Calculated properties

* Li-Ni-Ga compound LiNiGa2 (Fm-3m, No. 225): r2SCAN meta-GGA minimum over directions of the r2SCAN phonon-limited resistivity ρ at 300 K 7.17 uOhm cm, resistivity anisotropy ρ_max/ρ_min (r2SCAN) 1.00, phonon contribution to the resistivity at 77 K (Ziman formula, r2SCAN meta-GGA) 1.13 uOhm cm, temperature coefficient of the phonon-limited resistivity at 300 K in r2SCAN 0.365 % per K, Drude relaxation time at 300 K (r2SCAN) 12.9 fs, ħω_p (r²SCAN) 7.26 eV
* ScZr4Os5 (R-3m): r2SCAN meta-GGA average volume per atom 17.3 Å3/atom
* lithium disilicate (Pbcn, No. 60): r2SCAN meta-GGA r2SCAN-BTE phonon thermal conductivity at 300 K, maximised over all directions 9.57 W/(m K)
* Mg3GeSe4 (P4/nmm), (001) surface: r²SCAN+rVV10 IP 4.16 eV
* HgZn4Te5 (mercury zinc telluride) (P2_1, No. 4): HSE06 hybrid DFT computed minimum direct band gap 1.80 eV, computed SOC-corrected band gap 1.49 eV
* Pa-Mn compound PaMn2 (P6_3/mmc, No. 194): r2SCAN meta-GGA magnetization M 0.65 μ_B/atom
* InGa3S4 (indium gallium sulfide) (P2_1/m, No. 11), temperature: 300: r²SCAN+rVV10 r2SCAN-BTE phonon thermal conductivity at 300 K, maximised over all directions 13.70 W/(m K), isotopically pure average lattice thermal conductivity at 300 K (r2SCAN, BTE) 6.79 W/(m K), fractional four-phonon contribution to the inverse lifetime of heat-carrying phonons at 300 K from Boltzmann transport theory at the r2SCAN level 6.0 %, phonon MFP at 50% of cumulative κL at 300 K from the Boltzmann transport equation with r2SCAN 65.9 nm, r2SCAN phonon thermal conductivity in the a direction at 300 K from Boltzmann transport theory 2.70 W/(m K), lattice thermal conductivity along the b axis at 300 K (BTE, r2SCAN) 13.70 W/(m K)
* Li-Nb-Ga compound LiNbGa2 (P4/mmm, No. 123): r2SCAN meta-GGA minimum over directions of the r2SCAN phonon-limited resistivity ρ at 300 K 8.60 uOhm cm, resistivity anisotropy ρ_max/ρ_min (r2SCAN) 1.35, phonon contribution to the resistivity at 77 K (Ziman formula, r2SCAN meta-GGA) 1.22 uOhm cm, temperature coefficient of the phonon-limited resistivity at 300 K in r2SCAN 0.385 % per K, Drude relaxation time at 300 K (r2SCAN) 23.2 fs, ħω_p (r²SCAN) 4.51 eV
* CrMn4SiB2 (I4/mcm, No. 140): r2SCAN meta-GGA formation energy per atom -0.34 eV per atom
* PbBi2MgTi2O9 (Cm, No. 8): HSE06 hybrid DFT computed minimum direct band gap 4.12 eV, computed SOC-corrected band gap 2.94 eV, ρ_calc 7.23 g/cc, E_hull (compound itself excluded from the hull) 27 meV atom⁻¹
* molybdenum tetrafluoride (I4/mmm, No. 139): r²SCAN+U+rVV10 average volume per atom 12.5 Å3/atom
* copper(II) oxide (C2/c, No. 15): r²SCAN+U bulk modulus K 131 GPa
* ZnIn2S4 (I-4): HSE06 hybrid DFT computed minimum direct band gap 2.67 eV, ρ_calc 4.09 g/cc, E_hull (compound itself excluded from the hull) -3 meV atom⁻¹ [lab value: ZnIn2S4 ((III)a layered polytype, R3m): density = 4.42 g/cm³; ZnIn2S4 (P63mc): band gap = 2.46 eV (powder, diffuse reflectance)]
* magnesium polonide (P6_3/mmc, No. 194): r²SCAN+rVV10 bulk modulus K 45 GPa
* Mg5Bi2Sb8 (magnesium bismuth antimonide) (I4_122, No. 98), temperature: 900, bands: hse06, carriers: electrons, doping: 19: AMSET without the carriers' screening of phonons (r²SCAN's bands fitted to HSE06's, with spin-orbit coupling) AMSET-calculated electron mobility μe at 900 K 58 cm²/Vs, AMSET-calculated n-type mobility at 900 K along the axis with the second-highest mobility 69 cm²/Vs, relative contribution of polar optical phonons to electron scattering in the pure crystal at 900 K 81 %, inverse electron lifetime due to polar phonons in the impurity-free crystal at 900 K 68.3 per ps, μn from AMSET at 900 K and 10¹⁹ electrons/cm³ 49 cm²/Vs, AMSET n-type conductivity at 900 K for n = 10¹⁹ cm⁻³ 79 S/cm
* HgAsP (R3m, No. 160): DD-RSH-CAM with spin-orbit coupling computed electronic band gap 0.75 eV
* Ga7AlSb4As4 (P-42m), (001) surface: r²SCAN+rVV10 surface energy 0.93 J/m^2
* rhombohedral indium sesquioxide: r2SCAN meta-GGA ρ_calc 7.23 g/cc, E_hull (compound itself excluded from the hull) 21 meV atom⁻¹, atomisation energy per atom 4.49 eV per atom [lab value: density = 7.311 g/cm³ (hexagonal); In2O3 (Ia-3): cohesive energy = 4.46 eV per atom (heats of formation)]
* Sc3ZrN4 (Pm-3m), (100) surface: r2SCAN meta-GGA surface energy 1.47 J/m^2
* Sc-Zr compound Sc4Zr5 (P6/mmm, No. 191): r2SCAN meta-GGA bulk modulus K 78 GPa
* CsInTe2 (cesium indium telluride) (I-42d, No. 122): r²SCAN+rVV10 formation energy per atom -0.86 eV per atom
* calcium chromate(V) (C2/c, No. 15): HSE06 hybrid DFT average volume per atom 12.6 Å3/atom
* sulvanite-type copper tantalum telluride, temperature: 600, bands: hse06, carriers: electrons, doping: 19: strained cells' levels (r²SCAN, without spin-orbit coupling) conduction-band deformation potential 2.1 eV
* In3AlGeSiAs4 (Cm, No. 8), v_{In}: the study of a defect (r²SCAN+rVV10, against HSE06's band edges) defect formation energy (DFE) with EF at the center of the band gap, under defect-favoring growth conditions 2.17 eV